DFT results

(11-20)-oriented Hf$_{2}$CN surface in #166, t$_{film}$ = 6.4 Å | DFT (PBEsol) | density of states within about 0.2 eV of the Fermi level: 0.548 states/eV per atom
ZnSiCS in #160, arsenic-on-carbon substitution (AsC), 1-in-7 replacement | PET-OMAD-S (machine-learned potential) | substitution energy: -1.34 eV
Re2Ni4GaAl in C2/m, (100) surface, 10.6 Å film | DFT-LDA | work function: 4.72 eV
tetragonal BiOCl in P4/nmm | PBE+D3(BJ) | volume: 18.6 Å³/atom [observed: volume 18.52 Å³/atom (diffraction)]